DFT results

orthorhombic InGa2Al2Sb5 (Imm2) | PET-OMAD-S (machine-learned potential) | cell volume per atom: 29.9 Å³ per atom
AgHg2GaSe2S2 (Fmm2) | r2SCAN+D3(BJ) | cell volume per atom: 25.0 Å³ per atom
SnGe2Si5 (P-42m), -1% uniaxial strain along [001] | GGA-PBEsol | cell volume per atom: 22.1 Å³ per atom
orthorhombic LuTiNO2 (I212121) | MACE-MPA-0 (machine-learned potential) | cell volume per atom: 11.6 Å³ per atom
trigonal Ga4Al2As5Sb (P3m1) | HSE | cell volume per atom: 24.0 Å³ per atom
CaBeF4 (I41/a) | r²SCAN | cell volume per atom: 10.8 Å³ per atom
β-SbO2 (C2/c) | r2SCAN+SOC | cell volume per atom: 12.9 Å³ per atom; vs measured: volume 12.66 Å³/atom (diffraction)
orthorhombic CaLaRhPt (Amm2) | HSE | cell volume per atom: 23.4 Å³ per atom
FeSi-type RuSi (P213) | r²SCAN | cell volume per atom: 13.0 Å³ per atom
cubic NaRbKAs (F-43m) | GGA-PBEsol | cell volume per atom: 32.9 Å³ per atom
fluorite-type CoSi2 (Fm-3m) | r²SCAN | cell volume per atom: 12.5 Å³ per atom; vs measured: volume 12.87 Å³/atom (diffraction)
monoclinic Sr3La3AlGa2Si3 (C2) | r2SCAN+SOC | cell volume per atom: 28.3 Å³ per atom
rhombohedral Hf2VC2 (R-3m) | LDA | cell volume per atom: 12.7 Å³ per atom
triclinic Ba4Bi3SbO10 (P1) | GGA-PBEsol | cell volume per atom: 18.1 Å³ per atom
rhombohedral Al5As2Sb3 (R3m) | SG4 | cell volume per atom: 26.5 Å³ per atom
rhombohedral RbNaLiSb (R3m) | HSE | cell volume per atom: 35.7 Å³ per atom
tetragonal In4PAs2Sb (P-4m2) | optB88-vdW | cell volume per atom: 30.3 Å³ per atom
orthorhombic Al3BP3As (Pmm2), under biaxial strain of -1.5% in the (001) plane | mBEEF | cell volume per atom: 18.1 Å³ per atom
trigonal CdZn3S3Te (P3m1), pressure: 1 GPa | r²SCAN | cell volume per atom: 22.8 Å³ per atom
rock-salt ZrN (Fm-3m), +1.2% uniaxial strain along [001] | LDA | cell volume per atom: 11.7 Å³ per atom; vs measured: unstrained ZrN (Fm-3m): volume 11.99 Å³/atom (diffraction)
monoclinic Hg2Ag3 (C2/m) | GGA-PBEsol | cell volume per atom: 18.3 Å³ per atom
tetragonal NaRhGa (P4/nmm) | MACE-MPA-0 (machine-learned potential) | cell volume per atom: 20.7 Å³ per atom
wurtzite BAs, pressure: 8 GPa | GFN1-xTB (tight binding) | cell volume per atom: 12.5 Å³ per atom; vs measured: BAs (F-43m) at ambient pressure: volume 13.63 Å³/atom (diffraction)
trigonal In2AlN3 (P-3m1), pressure: 3 GPa | PET-OMat-S (machine-learned potential) | cell volume per atom: 11.3 Å³ per atom